DFT results

Crystal	Symmetry	Case	Method	Result	measured
CrVCl4	C2/c	-	PBE+U	crystallographic density Dx 2.75 g/cc	-
MgHfF6	Fm-3m	-	DFT-r2SCAN	net magnetic moment μ 0.0 μB per atom	-
FeCrO(PO4)	C2/c	-	r2SCAN+U	theoretical band-gap energy 2.0 eV	-
Li2Mo3Se4	P1	-	DFT-r2SCAN	mean atomic volume 19 A^3/atom	-
Ba3InSe4Cl	I4/mcm	-	DFT-r2SCAN	mean atomic volume 31 A^3/atom	volume 30.39 Å³/atom (153 K, diffraction)
Li2HfI6	P-31m	-	r2SCAN+rVV10	mean atomic volume 33 A^3/atom	-
KBaAu3Sb2	R-3m	no spin	r2SCAN+rVV10	ΔEf -0.6 eV per atom	-
SrIr2O6	P2_1/m	-	DFT-PBE	mean atomic volume 14 A^3/atom	-
CsNp2O7	Pc	-	the learned potential PET-OMATPES, at its own relaxed structure and not DFT's	MLIP-relaxed volume 18.21 A^3/atom; ML-potential energy of formation for structures optimised with the same potential -2.753 eV per atom; ML-potential decomposition energy (negative if stable, all structures relaxed with the same potential) 29 meV per atom	-
CaMgB4O8	C2	-	DFT-HSE06	theoretical smallest direct band-gap energy Eg,dir 7.18 eV	-
SrPdPb	P-62m	-	DFT-r2SCAN	mean atomic volume 26 A^3/atom	-
BaMgTiS4	I-4	-	DFT-PBE	crystallographic density Dx 2.91 g/cc; energy above the convex hull of competing phases 76 meV per atom; atomization energy per atom 4.53 eV per atom	-
Ta2Se	P4/nmm	-	vdW-DF-cx	crystallographic density Dx 13.20 g/cc; energy above the convex hull of competing phases -10 meV per atom; N(EF) 0.65 per eV per atom	-
TlLu6Sc5O18	P1	-	DFT-HSE06	theoretical band-gap energy 4.7 eV	-
Li2SiO3	Cc	-	r2SCAN0	net magnetic moment μ 0.0 μB per atom	-
TlCrSe2	P6_3/mmc	-	BEEF-vdW	mean atomic volume 25 A^3/atom	-